Volume, by material and method

C6H12PN3S (R3m): calculated: r2SCAN+rVV10 8.7 Å³/atom | lab: 9.02 Å³/atom (diffraction)
high carnegieite (NaAlSiO4): calculated: r2SCAN+rVV10 13.97 Å³/atom; r²SCAN 14.1 Å³/atom | lab: 14.30 Å³/atom (diffraction)
AgAuF4 (I4/mcm): calculated: GGA-PBE 15.86 Å³/atom; GGA-PBEsol 14.49 Å³/atom; PBE0 15.75 Å³/atom | lab: 15.12 Å³/atom (diffraction)
olivine Fe2SiS4: calculated: r²SCAN 18.2 Å³/atom | lab: 18.54 Å³/atom (diffraction)
radtkeite (Hg3S2ICl): calculated: r2SCAN+rVV10 28.16 Å³/atom | lab: 27.56 Å³/atom (diffraction)
Lu2WO6 (P2/c): calculated: r²SCAN 11.92 Å³/atom; r2SCAN+U 11.93 Å³/atom; HSE 11.98 Å³/atom | lab: 11.96 Å³/atom (300 K, diffraction)
HgZn(AsO4)(OH) (Pnma): calculated: r²SCAN 11.65 Å³/atom; r2SCAN+rVV10 11.41 Å³/atom | lab: 11.56 Å³/atom (295 K, diffraction)
Li2Ni12P7 (P-6): calculated: r²SCAN 11.57 Å³/atom; r2SCAN+rVV10 11.47 Å³/atom | lab: 12.07 Å³/atom (diffraction)
C16H20CuN4O6 (P-1): calculated: r2SCAN+rVV10 8.89 Å³/atom | lab: 9.56 Å³/atom (293 K, diffraction)
SnSe2 (P-3m1): calculated: GGA-PBE 30.32 Å³/atom; HSE 29.3 Å³/atom | lab: 25.74 Å³/atom (diffraction)
Nd4Re2O11 (P42/n): calculated: r²SCAN 13.37 Å³/atom | lab: 13.23 Å³/atom (diffraction)
C4H12N2NiO6S2 (P21/c): calculated: r2SCAN+rVV10 8.63 Å³/atom | lab: 9.00 Å³/atom (293 K, diffraction)
PbSe2O5 (P21/c): calculated: r²SCAN 15.95 Å³/atom; GGA-PBE 16.37 Å³/atom; r2SCAN+rVV10 15.26 Å³/atom | lab: 15.58 Å³/atom (295 K, diffraction)
orange HgI2 (P42/nmc): calculated: r2SCAN+rVV10 40.25 Å³/atom | lab: 39.67 Å³/atom (200 K, diffraction)
AgH2As3O9 (P-1): calculated: r²SCAN 11.89 Å³/atom; r2SCAN+rVV10 11.54 Å³/atom | lab: 11.83 Å³/atom (293 K, diffraction)
Cs2CdGe3Se8 (P212121): calculated: r²SCAN 33.02 Å³/atom; vdW-DF3-opt2 30.62 Å³/atom; HSE 34.66 Å³/atom | lab: 31.10 Å³/atom (293 K, diffraction)